{"formula": "MgZrNi2", "sg": "Amm2, orthorhombic", "xc": "PBEsol", "volume [Å³ per atom]": 16}
{"formula": "Nb3V3AlSn", "sg": "R3, rhombohedral", "xc": "PET-OMAD-S (machine-learned potential)", "volume [Å³ per atom]": 16}
{"formula": "MgPtSi", "sg": "F-43m, cubic", "xc": "r²SCAN+SOC", "volume [Å³ per atom]": 17}
{"formula": "BaAgP", "sg": "I41md, tetragonal", "xc": "vdW-DF2", "volume [Å³ per atom]": 29, "measured": "BaAgP (P63/mmc): volume = 25.76 Å³/atom (diffraction)"}
{"formula": "NaCl-type gallium monotelluride", "xc": "rVV10", "volume [Å³ per atom]": 27, "measured": "GaTe (C2/m): volume = 29.94 Å³/atom (diffraction)"}
{"formula": "K2PtS2", "sg": "Immm, orthorhombic", "xc": "PBEsol", "volume [Å³ per atom]": 24, "measured": "volume = 23.82 Å³/atom (diffraction)"}
{"formula": "ZnCdSi2P3As", "sg": "P1, triclinic", "xc": "PBEsol", "volume [Å³ per atom]": 20}
{"formula": "ε-tricobalt nitride", "xc": "HISS", "remark": "doubtful: the cell isn't fully relaxed", "volume [Å³ per atom]": 11}